Simulation summary

r2SCAN+rVV10 predicts that RbLaS₂ [R-3m] has a valence-band separation E_v1 − E_v2 of 0.00 eV.

hybrid DFT (HSE06) predicts that La₂PN₄ [Pnma] has a calculated E_g of 0.00 eV.

r2SCAN shifted to the HSE06 gap gives SrAg₂O₄ [I4₁/a] an ordinary-ray index of refraction at a wavelength of 589 nm of 2.58 and a refractive index for 589 nm light polarised parallel to the c-axis of 3.06.

DFT (r2SCAN) gives Ti2Mn2Ir2GaAl [C222] a stiffness matrix element C11 of 231 GPa, a stiffness matrix element C12 of 140 GPa, a stiffness matrix element C13 of 141 GPa, a stiffness matrix element C22 of 192 GPa, a stiffness matrix element C23 of 168 GPa and a stiffness matrix element C33 of 191 GPa.

DFT (r2SCAN) predicts that K₂Zr₂O₅ [Pnna] has an E_hull of 13 meV atom⁻¹, an E_coh per atom of 6.10 eV per atom and a mass density of 4.10 g/cm^3. In experiments on it, the density is 4.08 g/cm³ (β, single crystal, X-ray density).

DFT (r2SCAN) predicts that Cs₂Pd(CO₃)₂ [C2/m] has a ΔH_f of -1.54 eV per atom.

DFT (r2SCAN) gives nepheline (KNa₃Al₄Si₄O₁₆) an absolute value of the nuclear quadrupole coupling constant of sodium of 2.36 MHz and a maximum sodium nuclear quadrupole resonance (NQR) frequency of 1.18 MHz.

DFT (r2SCAN) gives NiPt₁₅Zn₄ [P4/mmm] a D(E_F) of 0.88 per eV per atom.

DFT (r2SCAN) predicts that Pa2MgIr2 [P4/mbm] has an average QTAIM atomic volume of Pa of 21.3 Å³, an average QTAIM atomic volume of Mg of 9.2 Å³ and an average QTAIM atomic volume of Ir of 26.8 Å³.

r2SCAN+U shifted to the HSE06 gap gives CaFeSi2O6 [C2/c] a long-wavelength limit of the optical refractive index n_∞ of 1.74, an ε_∞ of 3.03, an index of refraction at 589 nm of 1.76, an optical anisotropy Δn in the long-wavelength limit of 0.027, a Δn(589 nm) of 0.027 and a V_d of 51. Measurements on it find a refractive index of 1.733 (powder, white light) and a size of the birefringence of 0.025 (hedenbergite, single crystal, at 589 nm, natural mineral, gamma minus alpha).

r2SCAN+U+rVV10 gives KNiInCl6 [P312] a m_e* (∥ ab) of 23 m_e and an effective electron mass in the c direction of 14 m_e.

r2SCAN+rVV10 shifted to the HSE06 gap predicts that K₄PdP₂S₈ [P-1] has a 589 nm refractive index along an indicatrix axis inclined at 30° to b of 2.06, a RI at 589 nm (vibration direction 22° from a) of 2.08 and a principal index of refraction at λ = 589 nm with vibration direction 40° from c of 2.34.

DFT (r2SCAN) predicts that Hf₄PtGa [P4/mcc] has a bulk modulus under hydrostatic loading of 140 GPa.

r2SCAN+rVV10 predicts that K₂PdBi₂ [Cmcm] has a stiffness matrix element C44 of 12.9 GPa, a stiffness matrix element C55 of 9.6 GPa and a stiffness matrix element C66 of 12.7 GPa.

r2SCAN+U predicts that KFe(SO₅)(SO₄) [P2₁/m] has a calculated lowest direct bandgap of 1.65 eV.

DFT (r2SCAN) predicts that ZrTi₂Ge [Cmcm] has an average Bader charge of Zr of 1.31 e, an average Bader charge of Ti of 0.36 e and an average Bader charge of Ge of -2.03 e.